Calculated properties

compound & symmetry & method & result & expt. \\
\hline
NaCu3O2 & R-3m & DFT (r2SCAN) & calculated band gap 1.51 eV & - \\
sodium indate & R$\bar{3}$m & hybrid DFT (HSE06) & calculated band gap 3.59 eV & band gap 3.9 eV (rhombohedral delafossite, powder, diffuse reflectance spectroscopy) \\
Ba2Al2GeSi & Pmm2 & DFT (r2SCAN) & volume 28.2 Å³/atom & - \\
strontium zinc tin oxide SrZnSn$_{2}$O$_{6}$ & C2/m & hybrid DFT (HSE06) & volume 15.1 Å³/atom & - \\